AlAuBr2Cl2 (Cm) | PBE+D3(BJ) (remark: doubtful) | hole mass (harmonic mean over directions): 0.584 m_e
β-tin(II) telluride | PET-OMAD-S (machine-learned potential) | shear modulus (Hill average): 21.71 GPa | Young's modulus (Hill average): 55.84 GPa | elastic constant C11: 123.8 GPa | elastic constant C12: 3.43 GPa | elastic constant C44: 9.16 GPa | Poisson's ratio (Hill average): 0.286 [experiment: shear modulus = 20.8 GPa (isotropic average of measured elastic constants), Young's modulus = 51.2 GPa (ultrasonic pulse echo), C11 = 112.5 GPa (298 K), C12 = 7.5 GPa (298 K), C44 = 9.7 GPa (rock salt, 293 K), Poisson's ratio = 0.3 (ultrasonic pulse echo)]
ordered InSe0.5S0.5 (R3m) | r2SCAN+D3(BJ) | mean electron effective mass: 0.15 electron masses
orthorhombic germanium selenide, (100) in-plane biaxial strain of -2% | GW (G0W0@PBEsol) | theoretical smallest direct gap: 0.841 eV [experiment: unstrained GeSe (orthorhombic layered, Pnma): smallest direct gap = 1.21 eV (300 K, photoreflectance)]
AuCu3-type Ga3Lu | GGA-PBE | lattice constant a: 4.215 Å | density: 8.521 g/cm³ | mean distance to the nearest neighbour: 2.980 Å | shortest distance from Ga to its first shell of neighbours: 2.980 Å | longest distance from Ga to its first shell of neighbours: 2.980 Å [experiment: a = 4.19 Å (cubic AuCu3-type, powder X-ray diffraction)]
RhRu (R-3m) | GGA-PBEsol | density of states within about 0.2 eV of the Fermi level: 1.068 states/eV per atom | mean Fermi velocity: 5.501 10⁵ m/s | Drude plasma energy (mean over directions): 8.759 eV | Drude plasma energy (in the basal plane): 9.473 eV | Drude plasma energy (along c): 7.118 eV | resistivity times mean free path, ρλ (mean over directions): 4.188 10⁻¹⁶ Ω m²
MnSb2V (P-3m1) | WC | density of states within about 0.2 eV of the Fermi level: 0.871 states/eV per atom | mean Fermi velocity: 2.213 10⁵ m/s | spin polarisation near the Fermi level: 27.78 % | largest spin moment on one atom: 2.806 μB
BaNbO6PbZr (Pmmm) | GGA-PBE | theoretical band gap: 0.00 eV
SeTe2Zn3 (Cmc2_1), (001) in-plane biaxial strain of +4.5% | GGA-PBE | theoretical smallest direct gap: 0.746 eV
Ge2O6Sn (C2), C2 ordering, 33% unlike pairs | MACE-MPA-0 (machine-learned potential) | energy relative to the C2 order with 67% unlike pairs: 10.66 meV/atom
Nb3SeTe5 (Cm) | PET-OMat-S (machine-learned potential) (remark: without LO-TO splitting) | highest zone-center phonon frequency: 264 cm⁻¹
AuIn3Ni2 (Cccm) | GGA-PBEsol | density of states within about 0.4 eV of the Fermi level: 0.448 states/eV per atom
Al6GaP7 (R3m), uniaxial strain ε = +1% along [1-100] | GGA-PBEsol | volume: 20.5 Å³ per atom
CGe3 (P3m1) | PET-OMAD-S (machine-learned potential) (remark: without LO-TO splitting) | highest zone-center phonon frequency: 648 cm⁻¹
ordered HgS0.5Te0.5 (P4/mmm) | r²SCAN (remark: doubtful: it includes the strain energy of another functional's geometry) | formation energy: -0.04 eV per atom
rock-salt TaC (Fm-3m) | GGA-PBE | density of states within about 0.2 eV of the Fermi level: 0.319 states/eV per atom | mean Fermi velocity: 9.505 10⁵ m/s | shear modulus (Hill average): 218.7 GPa | Young's modulus (Hill average): 536.4 GPa | elastic constant C11: 725.9 GPa | elastic constant C12: 127.6 GPa [experiment: shear modulus = 220 GPa (B1, 300 K), Young's modulus = 560 GPa, C11 = 550 GPa (B1, single crystal, neutron data), C12 = 150 GPa (B1, single crystal, neutron data)]
beta-CuPd | GGA-PBEsol | mean Fermi velocity: 3.709 10⁵ m/s
cubic calcium zirconate, 6 GPa | r²SCAN | volume: 13.4 Å³ per atom [experiment: CaZrO3 (Pm-3m) at ambient pressure: volume = 12.99 Å³/atom (diffraction)]
ordered GaTe0.5Se0.5 (R3m), (0001) in-plane biaxial strain of -1.2% | r²SCAN | theoretical smallest direct gap: 1.118 eV [experiment: GaTe0.5Se0.5 (alloy, monoclinic, C2/m): band gap = 1.8 eV (nanostructure, photoluminescence)]
CdSSeZn (Pmm2), (001) in-plane biaxial strain of -0.8% | Stillinger-Weber (force field) | volume: 23.5 Å³ per atom
moschelite (HgI) (I4/mmm), -0.75% uniaxial strain along [100] | rev-vdW-DF2 (remark: doubtful) | hole mass (harmonic mean over directions): 0.540 m_e
Cu2O2Pb (C2/c), (010) in-plane biaxial strain of -0.75% | r²SCAN (remark: doubtful) | hole mass (harmonic mean over directions): 1.404 m_e
Mo2O7Sr3 (I4/mmm), in the unit cell of Sr3V2O7 | revPBE | density of states within about 0.4 eV of the Fermi level: 0.361 states/eV per atom
ordered Cd0.5Zn0.5S (P3m1) | PET-MAD-S 1.6+D3(BJ) (machine-learned potential) | formation energy: -0.92 eV per atom